monoclinic TiZr3NaN5 in C2/m by r2SCAN → calculated band gap 0.00 eV
trigonal AlZnLuC2 in P3m1 by r2SCAN+rVV10 → density 7.92 g/cm³, cohesive energy 5.39 eV/atom
rhombohedral AlO2H in R3m by r2SCAN+D4 → depth of the polar well 9.9 meV per atom, barrier to reversing the polarisation 9.9 meV per atom
monoclinic BeLiF3 in Cc by r2SCAN+rVV10 → static dielectric constant 4.0
hexagonal LuHSe in P6_3/mmc by r2SCAN → formation energy -1.51 eV per atom
orthorhombic NaMoO6As in Pca2_1 by r2SCAN → magnetic moment 0.00 μB per atom
kesterite SnZnCu2S4 by r2SCAN, averaged at 300 K → mean hole mass 0.85 mₑ
K2SbO2(PO4) in Cmcm by r2SCAN → magnetic moment 0.00 μB per atom
orthorhombic MgLiSCl in Pmc2_1 by r2SCAN → hydrostatic piezoelectric coefficient 1.3 pC/N, least principal strain coefficient in a field along the polar axis -7.1 pC/N, largest piezoelectric shear coefficient 19.6 pC/N, largest coupling of a shear thickness vibration 10.7 %
hexagonal MgCsCl3 by r2SCAN → formation energy -2.28 eV per atom
tetragonal BePtPd in P4/mmm by r2SCAN → formation energy -0.46 eV per atom
orthorhombic RuLaH4 in Cmcm by r2SCAN+rVV10 → formation energy -0.55 eV per atom
tetragonal MgKHF2 in P4mm by r2SCAN+rVV10 → formation energy -2.54 eV per atom
trigonal Zn5Li7Ge3 in P3m1 by r2SCAN → share of sunlight that a flat surface absorbs 44 %, plasmonic quality −ε1/ε2 at 633 nm 0.00, reflectance at 633 nm 54 %, transmittance of daylight through a film 10 nm thick 20 %, contrast of the reflectance between polarisations at 633 nm 3 points, ratio of the second-greatest to the greatest of the three principal plasma energies 1
orthorhombic OsSnS in Pmn2_1 by HSE06 → calculated band gap 1.13 eV
tetragonal La2Sb in I4/mmm by r2SCAN+rVV10 → formation energy -1.09 eV per atom; vs experiment: formation enthalpy -293.8 kJ/mol (300 K, direct-reaction isoperibol calorimetry)
Na2PtIn in F-43m, wavelength: 633, thickness: 10 by PBE, for the best-conducting or the mean polarisation → energy of the lowest plasmon for the best-conducting or the mean polarisation 9.01 eV
cubic Na3PS4 by r2SCAN → density 2.23 g/cm³, energy above competing phases 6 meV/atom, cohesive energy 3.35 eV/atom; vs experiment: density 2.2 g/cm³ (cubic, approximate value)
hexagonal Cs2S2O6 in P6_3mc, gap: G0W0 by the Bethe-Salpeter equation (on r2SCAN's bands) → binding energy of the lowest singlet exciton by the Bethe-Salpeter equation 2.181 eV, height of the first bright exciton above the lowest singlet 705 meV, separation of the lowest singlet from the first that isn't dark 705 meV, total oscillator strength of the first bright exciton 3.30 per nm³, best-polarised oscillator strength of the first bright exciton 9.9 per nm³, height of the lowest singlet exciton above the lowest triplet 984.3 meV
triclinic ZrSc2O5 in P-1 by r2SCAN → volume 11.7 Å³ per atom
2H-ZnSe by HSE06 → calculated least direct gap 2.38 eV, density 5.17 g/cm³, energy above competing phases -537 meV/atom; vs experiment: band gap 2.8 eV (wurtzite), density 5.26 g/cm³ (wurtzite, 300 K)
tetragonal Nb5Te4 in I4/m, pH: 7 by a Pourbaix diagram (r2SCAN, with tabulated energies of ions and oxides) → driving force to decompose in water at pH 7 and 1.23 V 6.42 eV per atom, share of its atoms other than O and H that dissolve or leave as gas at pH 7 and 1.23 V 44 %, volume of the solids with oxygen that it turns into at pH 7 and 1.23 V, over its own 1.1
triclinic TiSrCl6 in P-1 by r2SCAN+rVV10 with independent particles and HSE06's gap, at 589 nm → birefringence at 589 nm, if that lies below the direct gap 0.067, refractive index at 589 nm, if that lies below the direct gap 2.00
cubic GaLiO2 in Fd-3m by r2SCAN → density 5.16 g/cm³, cohesive energy 4.70 eV/atom; vs experiment: GaLiO2 (phase not stated): density 4187 kg/m³, or 4.187 g/cm³ (single crystal, orthorhombic 2mm)
hexagonal MoW2Se6 in P-62m by r2SCAN+D4 → electron effective mass 0.74 electron masses
cubic NiBiTe in P2_13 by r2SCAN → magnetic moment 0.00 μB per atom
hexagonal BaNdO4B in P-62m by PBE0 (remark: 4f levels left out) → calculated band gap 5.66 eV
hexagonal Hg2BaNa3 in P6/mmm by r2SCAN → volume 31.4 Å³ per atom
K2TiS3 in C2/c by r2SCAN+rVV10 → density 2.37 g/cm³, energy above competing phases -37 meV/atom, cohesive energy 4.27 eV/atom
rhombohedral ThCaN2 in R-3m by r2SCAN → electron effective mass 0.49 electron masses
hexagonal NbLi3O4 in P6_3mc by r2SCAN → static dielectric constant 6.5; vs experiment: NbLi3O4 (I-43m): static permittivity 15.8 (ceramic, at microwave frequency, sintered at 930 C for 2 h)
cubic AgLiS in F-43m by HSE06 → formation energy -0.78 eV per atom